Formula; Symmetry; Functional; Volume per atom [Å3/atom]; experimental value
CsRbSrSn2S4; Cm; r²SCAN; 31.6; -
HfZrCuSi4; Cmcm; GGA-PBEsol; 15.4; -
zinc selenide (ZnSe); R3m; MACE-MPA-0+D3(BJ) (machine-learned potential); 22.9; ZnSe (F-43m): volume = 22.76 Å³/atom (diffraction)
calcium hafnate (CaHfO3); R-3; SevenNet-l3i5+D3(BJ) (machine-learned potential); 13.5; -